Computed values

Q: What does PBEsol+D3 give for Bi2O2Se (space group I4/mmm) (-3% biaxial strain parallel to (110))?
A: The average volume per atom is 18 Å³/atom.
Measurements on unstrained Bi2O2Se (I4/mmm) find a volume of 18.49 Å³/atom (diffraction).

Q: What does SCAN+rVV10 give for HfPtSi (space group F-43m) (at 5 GPa)?
A: The average volume per atom is 18 Å³/atom.
As measured, HfPtSi (Pnma) at ambient pressure has a volume of 15.91 Å³/atom (diffraction).